tetragonal Al-Sn compound Al2Sn [I4/mmm] by PET-OMAD-S (machine-learned potential) (remark: doubtful: it relaxed to a cell whose proportions differ from the given one's by over 8%) -> formation enthalpy 0.12 eV/atom
columbite Nb2MgO6 by WC -> calculated direct gap E_g,dir 3.572 eV [measured: optical gap 4.2 eV (single crystal, 15 K, optical absorption edge)]
orthorhombic W-Nb compound W3Nb2 [Fmmm] by DFT-PBE -> DOS within ~0.2 eV of E_F 0.546 states/eV per atom
rhombohedral ordered Ga0.5Al1.5O3 [R-3] by PBE0@PBE -> calculated direct gap E_g,dir 7.136 eV [measured: Ga0.5Al1.5O3 (alloy, R-3c): band gap 7.88 eV (film, XPS energy-loss onset)]
CsBrF6 [R-3] by GW (G₀W₀@PBE) -> calculated energy gap 6.98 eV
Lu2MnNiO6 [P21/c] by DFT-r2SCAN -> highest spin moment of any atom 2.970 μB
B2 MnRh by DFT-PBE -> DOS within ~0.2 eV of E_F 0.789 states/eV per atom, DOS spin polarization near E_F 77.54 %, highest spin moment of any atom 3.417 μB [measured: MnRh (tetragonal CuAu (L1_0) type, P4/mmm): ordered moment 2.3 μB (for Mn, 77 K, neutron diffraction)]
trigonal Sn2Ti4CN [P-3m1] by PET-OMat-S (machine-learned potential) -> lowest q = 0 optical phonon frequency ν_opt (minus sign if imaginary) 73.31 cm⁻¹
rhombohedral PbSiAs2 [R3m] by revTPSS (remark: doubtful: it includes the strain energy of another functional's geometry) -> formation enthalpy 0.30 eV/atom
trigonal Ce2NAs [P3m1] by DFT-PBEsol -> formation enthalpy -0.87 eV/atom
HfTiZr2O8 [I-42m], +0.75% uniaxial strain along [001] by DFT-r2SCAN -> conduction-band effective mass 2.98 mₑ
alpha-GaAsO4 [P3121], biaxially strained by -1.5% in the (11-20) plane by DFT-PBE -> mean atomic volume 14.4 Å³/atom [measured: unstrained GaAsO4 (P3121): volume 13.63 Å³/atom (293 K, diffraction)]
monoclinic ordered Ge0.5Si2.5N4 [Pm] by DFT-r2SCAN -> calculated energy gap 4.44 eV
Sn3Ge5 [P3m1], +0.5% biaxial strain in the (0001) plane by DFT-PBEsol -> strain energy per atom 0.379 meV/atom, mean biaxial stress (tension positive) 0.585 GPa
tetragonal ordered W0.5Mo0.5O3 [P4/mmm], at p = 7.5 GPa by DFT-r2SCAN -> calculated direct gap E_g,dir 0.610 eV
Au2CuInSn4 [Pmn21], at 0.5 GPa by PET-MAD-S 1.6 (machine-learned potential) -> mean atomic volume 23.1 Å³/atom
monoclinic ordered Sn0.3Ge0.4Si0.3 [Cm] by DFT-PBEsol -> mean atomic volume 24.9 Å³/atom
TiVO4 [Pnc2] by DFT-PBEsol -> lattice parameter a 4.856 Å, unit cell dimension b 4.478 Å, cell parameter along the c axis 5.438 Å, ρ_calc 4.572 g/cm³, mean nearest-neighbour distance 1.859 Å, shortest V–neighbor distance in the first coordination shell 1.851 Å
tetragonal barium titanium tantalum oxide (Ba2TiTaO6) [P4/mmm] by MS2 -> DOS within ~0.2 eV of E_F 0.233 states/eV per atom
rhombohedral ZnSiN2 [R3m] by DFT-r2SCAN -> conduction-band effective mass 0.23 mₑ
orthorhombic Mn-Pt-Zn compound Mn3PtZn4 [Cmmm], AFM, alternating (100) planes by DFT-PBE (remark: doubtful: it includes the strain energy of another functional's geometry) -> energy difference ΔE with respect to the ferromagnetically initialised state 41.04 meV per Mn atom
monoclinic Se [C2/m] by PBE+D3 -> mean atomic volume 22.6 Å³/atom [measured: Se (P21/c): volume 29.81 Å³/atom (299 K, diffraction)]
monoclinic Pt2TaSe4Te2 [C2/m] by rSCAN -> calculated energy gap 0.00 eV
Mg4SnSiO8 [C2/m] by DFT-r2SCAN -> directionally averaged hole effective mass (harmonic mean) 3.595 mₑ